Calculated properties

compound & space group & case & functional & remark & result & experiment \\
\hline
TiNbRu$_2$ & P4/mmm & shear strain of +1.2% between the [100] and [001] directions & OFR2 & - & average DOS within approximately ±0.2 eV of the Fermi level 1.017 states/eV per atom; average Fermi velocity 3.180 10⁵ m/s; elastic strain energy 0.600 meV atom⁻¹; shearing stress (τ) 1.046 GPa & - \\
Sn2Si3 & R3m & - & PBEsol & - & average DOS within approximately ±0.2 eV of the Fermi level 0.038 states/eV per atom & - \\
BaRh$_2$Sn & R-3m & -0.75% [0001] uniaxial strain & HSE06 & - & average DOS within approximately ±0.2 eV of the Fermi level 0.392 states/eV per atom; average Fermi velocity 6.141 10⁵ m/s; elastic strain energy 0.266 meV atom⁻¹; stress along the uniaxial loading direction (positive for tension) -0.591 GPa & - \\
In$_2$GaN$_2$As & P3m1 & - & HSE06 & - & average DOS within approximately ±0.2 eV of the Fermi level 0.066 states/eV per atom & - \\
MgLaRh$_4$ & F-43m & - & HSE06 & - & average DOS within approximately ±0.2 eV of the Fermi level 0.710 states/eV per atom & - \\
LaIrGe2Si & I4mm & - & r2SCAN & - & average DOS within approximately ±0.2 eV of the Fermi level 0.306 states/eV per atom; Drude ħω_p (rms average over x, y and z) 4.150 eV; basal-plane Drude plasma energy ħω_p 3.953 eV; Drude ħω_p (c-axis component) 4.517 eV; orientationally averaged ρλ figure of merit 19.41 10⁻¹⁶ Ω m²; resistivity–mean free path product in the basal plane 22.04 10⁻¹⁶ Ω m² & - \\
MgZr$_2$Au & P4mm & - & rSCAN & - & average DOS within approximately ±0.2 eV of the Fermi level 0.467 states/eV per atom; average Fermi velocity 4.547 10⁵ m/s & - \\
AgAu$_2$InSb$_2$ & P-4m2 & - & AM05 & - & average DOS within approximately ±0.2 eV of the Fermi level 0.334 states/eV per atom & - \\
Mg$_2$AuIn & Cmmm & - & r2SCAN & - & average DOS within approximately ±0.2 eV of the Fermi level 0.268 states/eV per atom; average Fermi velocity 11.18 10⁵ m/s; Drude ħω_p (rms average over x, y and z) 8.190 eV; orientationally averaged ρλ figure of merit 9.732 10⁻¹⁶ Ω m² & - \\
ZrTiAg & P4/mmm & - & r2SCAN+SOC & - & average DOS within approximately ±0.2 eV of the Fermi level 0.563 states/eV per atom & - \\
V$_2$W$_2$CN & I-4m2 & - & r2SCAN & - & average DOS within approximately ±0.2 eV of the Fermi level 0.441 states/eV per atom; Drude ħω_p (rms average over x, y and z) 4.423 eV; basal-plane Drude plasma energy ħω_p 4.519 eV; Drude ħω_p (c-axis component) 4.226 eV; orientationally averaged ρλ figure of merit 11.46 10⁻¹⁶ Ω m²; resistivity–mean free path product in the basal plane 11.06 10⁻¹⁶ Ω m² & - \\
Hf2W3Mn & R-3m & - & HSE06 & - & average DOS within approximately ±0.2 eV of the Fermi level 0.361 states/eV per atom; polycrystalline shear modulus in the Voigt-Reuss-Hill approximation 102.9 GPa; E$_{VRH}$ 269.1 GPa; elastic modulus C$_{11}$ 387.3 GPa; elastic modulus C$_{12}$ 170.1 GPa; elastic modulus C$_{13}$ 156.7 GPa & - \\
Nb$_6$InBi & Pm-3 & - & HSE06 & - & average DOS within approximately ±0.2 eV of the Fermi level 1.059 states/eV per atom & - \\
Ba3InO & Pm-3m & +3% biaxial strain in the (001) plane, other dimensions held & PBEsol & - & average DOS within approximately ±0.2 eV of the Fermi level 0.965 states/eV per atom; Drude ħω_p (rms average over x, y and z) 3.077 eV; basal-plane Drude plasma energy ħω_p 3.073 eV; Drude ħω_p (c-axis component) 3.085 eV; orientationally averaged ρλ figure of merit 17.17 10⁻¹⁶ Ω m²; resistivity–mean free path product in the basal plane 17.35 10⁻¹⁶ Ω m² & - \\
HfCuSn & P6$_3$mc & +2% [1-100] uniaxial strain & r2SCAN+SOC & - & average DOS within approximately ±0.2 eV of the Fermi level 0.344 states/eV per atom & - \\
KSrHf$_2$O$_6$ & P4/mmm & - & HSE06 & - & average DOS within approximately ±0.2 eV of the Fermi level 0.451 states/eV per atom & - \\
CaScP & P4/nmm & - & r2SCAN+rVV10 & - & average DOS within approximately ±0.2 eV of the Fermi level 0.669 states/eV per atom & - \\
Hf$_2$Sn & I4/mcm & fixed Hf$_2$Ge cell & HSE12+SOC & - & average DOS within approximately ±0.2 eV of the Fermi level 0.251 states/eV per atom & - \\
LaAg2Al2 & I4/mmm & at 6 GPa & HSE06 & - & average DOS within approximately ±0.2 eV of the Fermi level 0.426 states/eV per atom & - \\
Ag$_4$Al & Immm & external pressure of 15 GPa & AM05 & - & average DOS within approximately ±0.2 eV of the Fermi level 0.231 states/eV per atom & - \\
Sc2AsSe & P63/mmc & on the lattice of Sc2AsTe & HSE06 & - & average DOS within approximately ±0.2 eV of the Fermi level 0.470 states/eV per atom & - \\
Pd$_8$TeS & P-4 & -0.8% isotropic strain within the (001) plane & HSE12s & - & average DOS within approximately ±0.2 eV of the Fermi level 0.336 states/eV per atom; elastic strain energy 0.981 meV atom⁻¹; mean biaxial stress (tension positive) -1.244 GPa & - \\
SrAlSi & P4/nmm & fixed CaAlSi cell & LDA & - & average DOS within approximately ±0.2 eV of the Fermi level 0.700 states/eV per atom & - \\
Au$_3$Ni & P6$_3$/mmc & - & PBEsol+SOC & - & average DOS within approximately ±0.2 eV of the Fermi level 0.624 states/eV per atom & - \\
VTaP$_2$ & P-3m1 & fixed VWP$_2$ cell & HSEsol & - & average DOS within approximately ±0.2 eV of the Fermi level 0.312 states/eV per atom & - \\
MnRu$_2$Sn & Fm-3m & - & LDA & not the ground state & average DOS within approximately ±0.2 eV of the Fermi level 0.727 states/eV per atom; average Fermi velocity 2.739 10⁵ m/s; spin polarisation in the vicinity of the Fermi level 91.34 %; largest local magnetic moment (spin contribution) 2.893 μB & ordered moment = 3.4 μB (for Mn, 15 K, neutron powder diffraction) \\
zinc silicon arsenide & R3m & - & MS-PBEl & - & average DOS within approximately ±0.2 eV of the Fermi level 0.114 states/eV per atom & - \\
TaAu & P4/nmm & - & HSE06 & - & average DOS within approximately ±0.2 eV of the Fermi level 0.783 states/eV per atom; average Fermi velocity 3.974 10⁵ m/s & - \\
V$_2$InN & P6$_3$/mmc & - & PBEsol & - & average DOS within approximately ±0.2 eV of the Fermi level 0.768 states/eV per atom; polycrystalline shear modulus in the Voigt-Reuss-Hill approximation 92.11 GPa; E$_{VRH}$ 234.5 GPa; elastic modulus C$_{11}$ 282.7 GPa; elastic modulus C$_{12}$ 103.0 GPa; elastic modulus C$_{13}$ 123.1 GPa & - \\
YFe$_2$Si$_2$ & I4/mmm & - & LDA & - & average DOS within approximately ±0.2 eV of the Fermi level 0.888 states/eV per atom & - \\
BaMgAl$_3$ & I-4m2 & uniaxially strained by +2% along [100], zero transverse strain & MS-PBEl & - & average DOS within approximately ±0.2 eV of the Fermi level 0.344 states/eV per atom; elastic strain energy 2.440 meV atom⁻¹; stress along the uniaxial loading direction (positive for tension) 1.577 GPa & - \\
Hf$_5$Pd & P4/mmm & - & PBEsol & - & average DOS within approximately ±0.2 eV of the Fermi level 1.008 states/eV per atom & - \\